MgNiO$_2$ (C2/m) by WC+U → largest spin moment on one atom 1.798 μB
In$_2$S$_3$ (R-3m), on the lattice of Sb2S3 by PBE+D3(BJ) (remark: without LO-TO splitting) → highest zone-center phonon frequency 274 cm-1; vs experiment: unstrained In2S3 (beta, I41/amd): highest zone-centre phonon 368 cm⁻¹ (300 K, Raman)
Mg$_2$TiGeO$_6$ (R3) by GGA-PBE → mean electron effective mass 1.36 m_e
TaVO$_4$ (Cmmm), on the lattice of TaNbO4 by GGA-PBE → net magnetic moment 0.32 μB/atom
ordered AlSb$_{0.5}$As$_{0.5}$ (R3m) by GGA-PBE → lowest optical phonon at the zone centre (negative if imaginary) 59.81 cm⁻¹
Pt$_2$Cu$_3$ (I4/mmm) by SevenNet-0 (machine-learned potential) (remark: doubtful: it relaxed to a cell whose proportions differ from the given one's by over 8%) → volume 13.3 Å³/atom
PtIn2 (Fm-3m) by PET-OMat-S (machine-learned potential) → volume 22.5 Å³/atom; vs experiment: volume 21.37 Å³/atom (diffraction)
HfZr$_2$Al (Fm-3m), on the lattice of HfZr2Ga by GGA-PBE → mean distance to the nearest neighbour 2.988 Å, mean distance from the Al site to its 8 nearest neighbours 2.988 Å
ordered In$_{0.25}$Ga$_{0.75}$Se (Cm), +2.25% uniaxial strain along [100], other dimensions held by PET-OMAD-S+D3(BJ) (machine-learned potential) → energy relative to the unstrained cell 1.771 meV/atom, uniaxial stress, positive in tension 0.979 GPa
tetragonal CsReO$_4$ (I4$_1$/amd) by MACE-MPA-0 (machine-learned potential) → volume 24.1 Å³/atom
PtCu4 (Immm), +0.8% biaxial strain in the (001) plane by MACE-MPA-0 (machine-learned potential) → volume 12.9 Å³/atom
Y$_2$MnIrPb$_2$ (P-4m2) by r²SCAN → net magnetic moment 0.69 μB/atom